Calculated properties

Sr2SnTiO6 (I4/m); DFT (r2SCAN); V/N: 12.6 Å³ per atom
fluorite IrO2; DFT (PBEsol); enthalpy of formation: -0.51 eV per atom [measured: IrO2 (P42/mnm): formation enthalpy -241.5 kJ/mol (298 K)]
ordered WS1.5Se0.5, nanosheet, under an in-plane biaxial strain of +1%; PBE0@PBE; calculated minimum direct energy gap: 2.787 eV
Ag3In2Sn (P4/mmm), uniaxial strain ε = +0.75% along [100]; DFT-LDA; V/N: 19.7 Å³ per atom
PbZrO3 (Amm2), ε_biax = +1.6% in the (010) plane; DFT (PBEsol); V/N: 14.8 Å³ per atom [measured: unstrained PbZrO3 (Amm2): volume 14.36 Å³/atom (diffraction)]
ordered IrNiGe0.5Si0.5 (P3m1); WC; density of states within about 0.2 eV of the Fermi energy: 0.592 states/eV per atom
full-Heusler FeNi2Si; DFT (PBE); net magnetic moment μ: 0.76 μ_B/atom
Y2MnSe4 (Fd-3m); DFT (PBE); V/N: 27.9 Å³ per atom
W2MoNbS8 (P-6m2); DFT-LDA (remark: doubtful); density of states within about 0.4 eV of the Fermi energy: 0.186 states/eV per atom
ScNbO4 (P-4m2), at 6 GPa; DFT (PBEsol); V/N: 10.1 Å³ per atom
ordered In0.4Ga0.6P0.8As0.2 (Imm2), ε_biax = -1.6% in the (010) plane; DFT (PBE); average electron effective mass: 0.06 mₑ
SnSi6C7 (R3m), ε_biax = -2% in the (0001) plane; DFT-LDA; calculated minimum direct energy gap: 2.169 eV
Pb3ZrTi2O9 (Pmm2); BLYP (remark: doubtful: it includes the strain energy of another functional's geometry); enthalpy of formation: -2.43 eV per atom
NaAlSi (P4/nmm), ε_biax = +2.25% in the (001) plane; DFT (r2SCAN) (remark: without LO-TO splitting); highest Γ-point phonon frequency: 395 cm-1
rutile TiO2 (P42/mnm); DFT (PBEsol); cell length a: 4.594 Å; cell length c: 2.942 Å; density ρ: 4.270 g/cm³; average nearest-neighbour interatomic distance: 1.944 Å [measured: a = 4.6, c = 2.94 Å (rutile type), density 4.25 g/cm³ (rutile)]
L10 NiCu, biaxially strained by +4.5% in the (100) plane, cell otherwise fixed; DFT-LDA (remark: without LO-TO splitting); highest Γ-point phonon frequency: 238 cm-1
HgIn2Te4 (Fmm2); DFT-LDA; V/N: 33.6 Å³ per atom [measured: HgIn2Te4 (I-4): volume 33.81 Å³/atom (diffraction)]
δ-NbN; DFT (PBE); V/N: 10.8 Å³ per atom [measured: volume 10.57 Å³/atom (diffraction)]
CdZn2S2Se (I-4m2), +2% strain along [100], no Poisson relaxation; DFT (PBEsol); minimum optical phonon frequency ω_min at the Γ point (imaginary modes negative): 61.10 cm-1
Zr2N2O (P1), -4.5% strain along [001], no Poisson relaxation; DFT (PBE); average nearest-neighbour interatomic distance: 2.076 Å; distance from zirconium to the closest atom in its first coordination shell: 2.041 Å; maximum first-shell Zr–neighbour separation r_max: 2.460 Å
CaF2-type NiSi2, +2.25% [001]/[110] shear strain; SevenNet-l3i5 (machine-learned potential); minimum optical phonon frequency ω_min at the Γ point (imaginary modes negative): 261.2 cm-1
ordered InP0.5Sb0.5 (R-3m); DFT (PBEsol); bulk modulus K: 66 GPa
BaTaPO2 (P4/mmm); DFT (r2SCAN); cell length a: 4.176 Å; cell length c: 4.933 Å; density ρ: 7.361 g/cm³; average nearest-neighbour interatomic distance: 2.336 Å
ScCuOSe (Pmm2); MACE-MPA-0 (machine-learned potential); bulk modulus K: 83 GPa
Cr3AlB4 (Pmmm), +3% strain along [010], no Poisson relaxation; DFT (r2SCAN); density of states within about 0.2 eV of the Fermi energy: 0.432 states/eV per atom
PbMg2SeTe2 (Imm2), -1% uniaxial strain along [010]; DFT (PBEsol); calculated electronic band gap: 1.26 eV
Bh CoPt; DFT (PBEsol); V/N: 13.1 Å³ per atom [measured: CoPt (P4/mmm): volume 13.34 Å³/atom (diffraction)]
HoMn6Al6 (Immm); DFT (PBE); enthalpy of formation: -0.25 eV per atom
ordered Hf0.75Zr0.25O2 (P1), ε_biax = -0.75% in the (001) plane; HSE06@PBE; calculated minimum direct energy gap: 6.380 eV
SrC2N2Se2 (C2/c); DFT (PBEsol) (remark: doubtful); average electron effective mass: 1.49 mₑ
In2CrO6 (P-31m), uniaxial strain ε = -1.5% along [0001]; DFT (PBEsol); average lateral strain: 0.435 %
ordered HgSe0.5Te0.5 (R3m), uniaxial strain ε = +2% along [0001]; DFT (PBE); V/N: 34.0 Å³ per atom